Simulation summary

When Cu3S2Se (P-6m2, no. 187) is calculated with PBEsol, the lattice constant a is 3.801 Å, the lattice constant c is 16.59 Å, the density is 5.338 g/cm³, the mean distance to the nearest neighbour is 2.241 Å, the shortest distance from Cu to its first shell of neighbours is 2.195 Å and the longest distance from Cu to its first shell of neighbours is 2.341 Å. When an isolated sheet of Cr3CoS4Br4 (uniaxial ε = -1.2% along the shortest lattice translation) is calculated with PBE, the largest spin moment on one atom is 2.838 μB, the energy relative to the unstrained cell is 1.373 meV/atom and the uniaxial stress, positive in tension is -1.359 N/m. We ran PET-OMat-S (machine-learned potential) on ordered Mg0.25Hg0.75S (Pm, no. 6) (remark: without LO-TO splitting) and found that its highest zone-center phonon is 318 cm⁻¹. We ran PBE on C15 MgZn2 (Fd-3m, no. 227) ((001)-plane biaxial strain: -3%, cell clamped out of plane) and found that its density of states within about 0.2 eV of the Fermi level is 0.223 states/eV per atom and its mean in-plane stress, positive in tension is -6.699 GPa. We ran GW (G₀W₀@PBE) on 2H-tungsten disulphide (P63/mmc, no. 194) and found that its calculated band gap is 1.40 eV. Experiment gives it a band gap of 1.35 eV (indirect, bulk). We ran revTPSS on MnC2O6 (P21/c, no. 14) (without spin polarization) (remark: doubtful: it includes the strain energy of another functional's geometry) and found that its energy relative to the ferromagnetic start is 1868 meV per Mn atom. We ran PBE on SrCaPbFeO6 (F-43m, no. 216) (remark: doubtful) and found that its density of states within about 0.2 eV of the Fermi level is 0.195 states/eV per atom and its spin polarisation near the Fermi level is -53.69 %. We ran MACE-MPA-0 (machine-learned potential) on CoCuAl2 (P4/mmm, no. 123) (remark: without LO-TO splitting) and found that its highest zone-center phonon is 341 cm⁻¹. We ran PBEsol+D3 on aluminum nitride (AlN) (P63/mmc, no. 194) (-0.75% uniaxial strain parallel to [11-20]) and found that its hole mass (harmonic mean over directions) is 0.679 m_e, its energy relative to the unstrained cell is 0.837 meV/atom and its uniaxial stress, positive in tension is -4.332 GPa. When AuCu2 (P-3m1, no. 164) (-3% uniaxial strain parallel to [0001]) is calculated with rev-vdW-DF2, the volume is 13.8 Å³ per atom. When Sr2ZrRuO6 (I4/m, no. 87) (biaxially strained by -2% in the (001) plane) is calculated with PBEsol, the calculated band gap is 0.00 eV. We ran PET-OMat-S (machine-learned potential) on Mn2HgSi (P4/mmm, no. 123) and found that its lowest optical phonon at the zone centre (negative if imaginary) is 75.44 cm⁻¹. When In5GaPAs5 (P3m1, no. 156) is calculated with HSE03, the calculated smallest direct gap is 0.309 eV. We ran MACE-MPA-0 (machine-learned potential) on Hf3Ti2N5 (R-3m) (+0.5% uniaxial strain along [11-20]) and found that its volume is 10.9 Å³ per atom. We ran PET-OMat-S+D3(BJ) (machine-learned potential) on YAgSe2 (P212121) and found that its volume is 23.8 Å³ per atom. We ran MACE-MPA-0 (machine-learned potential) on GaPt7 (Fm-3m, no. 225) (remark: without LO-TO splitting) and found that its highest zone-center phonon is 193 cm⁻¹. We ran PBE on thortveitite-type cadmium pyroarsenate and found that its volume is 14.4 Å³ per atom. In experiments on it, the volume is 13.55 Å³/atom (293 K, diffraction). We ran PBEsol on LuGa3 (Pm-3m) and found that its elastic constant C44 is 46.44 GPa, its Poisson's ratio (Hill average) is 0.259, its longitudinal speed of sound in a polycrystal is 3.956 km/s, its transverse speed of sound in a polycrystal is 2.257 km/s and its elastic Debye temperature is 286.1 K. In experiments on it, the Debye temperature is 187 K (AuCu3 type, single crystal, Bloch-Grüneisen fit to resistivity). When zinc-blende InAs (F-43m) (-0.75% uniaxial strain along [111]) is calculated with LDA, the lattice constant a is 6.020 Å, the density is 5.776 g/cm³, the mean distance to the nearest neighbour is 2.603 Å, the shortest distance from In to its first shell of neighbours is 2.603 Å, the longest distance from In to its first shell of neighbours is 2.608 Å and the mean transverse strain is 0.201 %. In the lab, unstrained InAs (cubic, F-43m) shows a = 6.058 Å and a density of 5.667 g/cm³ (300 K). When Cs6NiO4 (P63mc) is calculated with r²SCAN, the largest spin moment on one atom is 1.620 μB. When Na3Li2NiO4 (Pmn21, no. 31) is calculated with PBE+U, the volume is 12.3 Å³ per atom. We ran AM05 on Ba3ZrTi2O9 (P4mm, no. 99) (biaxially strained by -2.4% in the (001) plane) and found that its calculated smallest direct gap is 2.266 eV. We ran r²SCAN on MgCd2ZnTe4 (Cm) and found that its shortest distance from Zn to its first shell of neighbours is 2.655 Å and its longest distance from Zn to its first shell of neighbours is 2.705 Å. We ran PET-OMAD-S (machine-learned potential) on GeSi2 (P3m1, no. 156) and found that its volume is 20.8 Å³ per atom.